{"compound": "bismuth bromide", "space_group": "#12", "system": "two-dimensional (2D) nanosheet, 2 layers thick", "method": "r2SCAN+D3(BJ)", "electron band mass [m0]": 0.52}
{"compound": "Cd4SSeTe2", "space_group": "R3m", "method": "PET-OMat-S (machine-learned potential)", "C44 [GPa]": 12.42, "ν (Hill average)": 0.339, "polycrystalline longitudinal sound velocity [km s⁻¹]": 3.351, "polycrystalline transverse sound velocity [km s⁻¹]": 1.654, "Debye temperature from elastic constants [K]": 174.1}
{"compound": "Li2ZnGe", "space_group": "#216", "system": "(1 1 0) slab, 10.8 Å slab", "method": "PBE", "N(E) within ~0.2 eV of E_F [states/eV per atom]": 0.152}
{"compound": "LiMg14Sn", "space_group": "#38", "method": "r²SCAN", "a [Å]": 10.22, "lattice parameter b [Å]": 6.338, "lattice constant c [Å]": 11.01}
{"compound": "GeSi7", "space_group": "#146", "method": "r2SCAN+rVV10", "N(E) within ~0.4 eV of E_F [states/eV per atom]": 0.085}
{"compound": "SnSeS", "space_group": "#1", "method": "LDA", "calculated energy band gap [eV]": 0.58, "observed": "SnSeS (alloy, P-3m1): band gap = 1.59 eV (nanostructure, diffuse reflectance)"}
{"compound": "InGaSe2", "space_group": "P3m1", "system": "sheet, 3 layers", "method": "PBE0@PBE", "calculated energy band gap [eV]": 1.93}
{"compound": "SiWO4", "space_group": "Cmmm", "system": "(100) surface, 6.4 Å film", "method": "PBE", "remark": "doubtful: it includes the strain energy of another functional's geometry", "surface energy [J/m²]": 0.91}
{"compound": "InGaSbP", "space_group": "R3m", "method": "SevenNet-l3i5 (machine-learned potential)", "compression modulus [GPa]": 44}
{"compound": "Ga3P2As", "space_group": "Imm2", "method": "RPBE", "calculated smallest valence-to-conduction band gap at the same k-point [eV]": 0.889}
{"compound": "Te2Se", "space_group": "#5", "system": "(1 0 0) slab, 7.2 Å slab", "method": "PBEsol", "remark": "doubtful: the k-points may have missed a band edge, or a crossing of bands", "ionization energy [eV]": 4.91}
{"compound": "L12 NiPt3", "space_group": "#221", "method": "MEAM (force field)", "average volume per atom [Å³ per atom]": 14.1}
{"compound": "Au2BrCl", "space_group": "I41md", "method": "SevenNet-0 (machine-learned potential)", "average volume per atom [Å³ per atom]": 30.1}
{"compound": "FeCoNi", "space_group": "Imm2", "system": "(100) surface, 3.7 Å film", "method": "PBE", "remark": "doubtful", "spin polarization around the Fermi energy [%]": -69.75}
{"compound": "magnesium metasilicate", "space_group": "#161", "system": "(11-20) slab, 4.9 Å slab", "method": "PBEsol", "electron affinity (EA) [eV]": 3.36}
{"compound": "2H-tungsten ditelluride", "system": "two-dimensional (2D) nanosheet, 4 layers thick", "method": "rev-vdW-DF2", "electron affinity (EA) [eV]": 3.96}